First-principles data

According to MACE-MPA-0+D3(BJ) (machine-learned potential), CaLa₂ZrO₆ [R3] has a modulus of rigidity (Hill average) of 52.49 GPa, a VRH Young's modulus of 135.9 GPa, an elastic stiffness c11 of 220.8 GPa, an elastic stiffness c12 of 109.8 GPa, an elastic stiffness c13 of 64.68 GPa and an elastic stiffness c33 of 129.0 GPa.
According to LDA, Ir₅Pt₃ [P4/mmm] has a calculated VBM–CBM gap of 0.0 eV.
Experimentally, CoAl3 (phase not stated) has a formation enthalpy of -36.4 kcal/mol (298 K). At the PET-OMat-S (machine-learned potential) level, CoAl₃ [P4/mmm] shows an E_form of -0.3 eV/atom.
At the MACE-MPA-0+D3(BJ) (machine-learned potential) level, BeZn5SSe5 [Pm] (remark: without LO-TO splitting) shows a highest Γ-point phonon frequency of 484 1/cm.
At the r2SCAN level, Ba₂MgS₂Br₂ [I4/mmm] shows a mean high-frequency relative permittivity of 3.957, a n_avg (long-wavelength limit, mean over directions) of 1.989 and a birefringence (ne − no) of -0.024.
As measured, BeO (hexagonal, P63mc) has a formation enthalpy of -610.9 kJ/mol (293 K). According to PBEsol, BeO [P42/mnm] has an E_form of -2.8 eV/atom.
According to HSE12s, CsRb₄I₅ [Immm] has an atomic volume of 53 Å3/atom.
Experiment gives ZnSiP2 (I-42d) a density of 3.39 g/cm³ (X-ray). At the HSE06 level, zinc silicon phosphide [Cm] shows a volumetric mass density of 3.369 g cm⁻³, an average nearest-neighbor distance of 2.259 Å, a cell parameter a of 12.48 Å, a b lattice parameter of 3.747 Å, a c-axis lattice parameter of 6.634 Å and a conventional unit-cell parameter β of 99.01 degrees.
According to HISS, WCoCu [Imm2] (on the lattice of WCoPt) has a calculated VBM–CBM gap of 0.0 eV.
According to r2SCAN, MgSn₂ [P6̄2m] has a volumetric mass density of 5.793 g cm⁻³, an average nearest-neighbor distance of 3.218 Å, a cell parameter a of 5.775 Å, a c-axis lattice parameter of 5.194 Å and a Sn-site bond length averaged over the 12 nearest neighbours of 3.293 Å.
At the r2SCAN level, CeIrCoO₆ [P312] shows an atomic volume of 12 Å3/atom.
According to GW (G0W0 from HSE06), GeSi₂ [C2/m] has a calculated VBM–CBM gap of 1.1 eV.
At the HSE06 level, aluminium niobate [Pnc2] shows a volumetric mass density of 5.078 g cm⁻³, an average nearest-neighbor distance of 1.882 Å, a cell parameter a of 4.809 Å, a b lattice parameter of 4.585 Å, a c-axis lattice parameter of 5.455 Å and an Al-site bond length averaged over the 6 nearest neighbours of 1.930 Å.
At the r2SCAN level, Cd3Mg3S4Se2 [P3m1] shows an E_form of -1.2 eV/atom.
At the mBEEF level, CdZn₃Se₃Te [R3m] (remark: doubtful: it includes the strain energy of another functional's geometry) shows an E_form of -0.7 eV/atom.
According to PET-MAD-S 1.6 (machine-learned potential), AgZn₂AlSeS₃ [Cm] has a modulus of rigidity (Hill average) of 24.42 GPa, a VRH Young's modulus of 65.26 GPa, a highest Γ-point phonon frequency of the simulation cell of 430.9 1/cm, an energy relative to the composition-weighted average of AgZn₂AlSe₄ and AgZn₂AlS₄ in their I4̄2m forms of 4.322 meV per atom, a VRH Poisson's ratio of 0.336 and a longitudinal sound speed in the polycrystalline material of 4.785 km/s.
According to TM, VCu3 [Pm-3m] (on the lattice of VIr3) has a net magnetic moment μ of 0.8 Bohr magnetons per atom.
At the PBEsol level, WTi₃N₄ [Pmm2] shows a N(E) within ~0.2 eV of EF of 0.517 states/eV per atom, a spin polarization ratio near the Fermi energy of -18.47 %, a modulus of rigidity (Hill average) of 211.4 GPa, a VRH Young's modulus of 514.5 GPa, a maximum local spin moment of 0.363 Bohr magnetons and a VRH Poisson's ratio of 0.217.
At the HSE06 level, GaB3As3P [P3m1] (remark: without LO-TO splitting) shows a highest Γ-point phonon frequency of 738 1/cm.
At the r2SCAN+D4 level, K₄ZnSb₂ [R3̄m] shows a lowest zone-center optical phonon frequency (negative if imaginary) of 25.78 1/cm, a mean high-frequency relative permittivity of 4.684 and a n_avg (long-wavelength limit, mean over directions) of 2.164.
Experimentally, unstrained Mg3V2O8 (orthorhombic, Cmce) has a static permittivity of 9.1 (ceramic, at microwave frequency). At the PBEsol level, magnesium orthovanadate [Cmce] (biaxially strained by -1% in the (001) plane) shows a static relative permittivity of 9.
At the HSE06 level, MgPbF₆ [R3̄] (remark: doubtful: it includes the strain energy of another functional's geometry) shows an E_form of -2.6 eV/atom.
According to r2SCAN+SOC, MgTiZn [P4/nmm] has an E_form of -0.1 eV/atom.
At the HSE06 level, Sc₂AlN₃ [Cmcm] shows a calculated VBM–CBM gap of 1.5 eV.
According to optB86b-vdW, CsBa₂O₆At [R3̄] has a calculated VBM–CBM gap of 1.3 eV.
At the SCAN+rVV10 level, Cs₂RbInF₆ [R3̄] shows a calculated Eg^dir of 6.580 eV.
According to PBEsol, LiMoCl₆ [R3̄] (remark: without LO-TO splitting) has a highest Γ-point phonon frequency of 362 1/cm.
According to r2SCAN, Sr5MgS6 [C2/m] (+2.4% uniaxial strain along [010]) has a lowest zone-center optical phonon frequency (negative if imaginary) of 67.26 1/cm.
According to r2SCAN, InAlO₃ [P6₃/mmc] (under 3 GPa pressure) (remark: without LO-TO splitting) has a highest Γ-point phonon frequency of 800 1/cm.
At the PBEsol level, Ta₃Si₂ [P4/mbm] shows an elastic stiffness c33 of 315.7 GPa, an elastic stiffness c44 of 150.2 GPa, a highest Γ-point phonon frequency of the simulation cell of 476.1 1/cm, a VRH Poisson's ratio of 0.264, a longitudinal sound speed in the polycrystalline material of 5.505 km/s and an isotropic aggregate VS of 3.119 km/s.
At the MACE-MPA-0 (machine-learned potential) level, ScAgZnAl [F4̄3m] (biaxially strained by +2% in the (001) plane) shows an E_strain of 2.743 meV per atom and an avg. in-plane stress (+ = tension) of 1.342 GPa.
In experiments on unstrained In2Si2O7 (C2/m), the highest zone-centre phonon is 1175 cm⁻¹ (infrared spectroscopy). At the r2SCAN level, thortveitite-type indium disilicate (-1.6% uniaxial strain parallel to [010]) (remark: without LO-TO splitting) shows a highest Γ-point phonon frequency of 1148 1/cm.